Simulation summary

Compound & Symmetry & System & Theory & Remark & Result & expt. \\
\hline
MgTe & R3m & substitutional S impurity at the Te site (STe) (site 3 of 3), 1 in 12 & hybrid DFT (HSE06) & - & computed largest Eg near the Fermi energy 3.068 eV; computed E_gap (HOMO-LUMO) 3.068 eV & undoped MgTe (phase not stated): band gap 3.5 eV (approximate value) \\
A-type Y2O3 & P-3m1 & - & DD-r2SCANH & - & computed largest Eg near the Fermi energy 6.813 eV; computed E_gap (HOMO-LUMO) 6.813 eV & Y2O3 (cubic, Ia-3): band gap 5.6 eV \\
CdHgZn3Te5 & Cm & - & hybrid DFT (HSE06) & - & computed largest Eg near the Fermi energy 1.161 eV; computed E_gap (HOMO-LUMO) 1.161 eV & - \\
BaTiV2O8 & C2/m & substitutional P impurity at the O site (P_O) (site 1 of 3), 1 in 32 & HISS & doubtful & computed largest Eg near the Fermi energy 1.239 eV & - \\
GeSi7 & P1 & P substituting for Si (site 6 of 14), 1 in 28 & DFT-LDA & - & computed largest Eg near the Fermi energy 0.379 eV; computed E_gap (HOMO-LUMO) 0.000 eV & - \\
Cd5Hg2ZnS8 & P1 & neutral interstitial Cd (Cd_i), 32-atom cell & vdW-DF-cx & - & computed largest Eg near the Fermi energy 0.487 eV; computed E_gap (HOMO-LUMO) 0.487 eV & - \\
MoGe5N8 & Pm & middle pair & DFT (r2SCAN) & doubtful & computed largest Eg near the Fermi energy 0.828 eV & - \\
Al2SiSe & I-42d & - & DSH & - & computed largest Eg near the Fermi energy 1.950 eV; computed E_gap (HOMO-LUMO) 1.950 eV & - \\
Cs2GeP2 & Ibam & substitutional Sb impurity at the Ge site (SbGe), 1 in 6 & DFT (r2SCAN) & - & computed largest Eg near the Fermi energy 0.680 eV; computed E_gap (HOMO-LUMO) 0.336 eV & - \\
Ba2UMnO6 & Fm-3m & - & HISS & doubtful & computed largest Eg near the Fermi energy 2.649 eV & - \\
CuIn2Se3Cl & P1 & neutral In monovacancy (VIn) (site 2 of 2), 35-atom cell & RS-DDH & doubtful & computed largest Eg near the Fermi energy 1.221 eV & - \\
wolframite-type MgWO4 & P2/c & - & BLYP & - & computed largest Eg near the Fermi energy 3.404 eV; computed E_gap (HOMO-LUMO) 3.404 eV & band gap 4.06 eV (wolframite, monoclinic) \\
ilmenite CdSnO3 & R-3 & S substituting for O, 1 in 24 & DSH & - & computed largest Eg near the Fermi energy 3.030 eV; computed E_gap (HOMO-LUMO) 3.030 eV & undoped CdSnO3 (ilmenite, R-3): band gap 3.07 eV \\
Sr2AsI & R-3m & substitutional Bi impurity at the Sr site (BiSr), 1 in 14 & DFT (PBEsol) & doubtful: the moment doesn't fit the electron count, so bands are partly filled on this k-mesh & computed largest Eg near the Fermi energy 1.141 eV; computed E_gap (HOMO-LUMO) 0.000 eV & - \\
CdGeO3 perovskite & - & substitutional Bi impurity at the Ge site (BiGe), 1 in 8 & DFT (r2SCAN) & - & computed largest Eg near the Fermi energy 1.242 eV; computed E_gap (HOMO-LUMO) 0.000 eV & - \\
BeZn7Te8 & Amm2 & - & DFT (r2SCAN) & - & computed largest Eg near the Fermi energy 2.027 eV; computed E_gap (HOMO-LUMO) 2.027 eV & - \\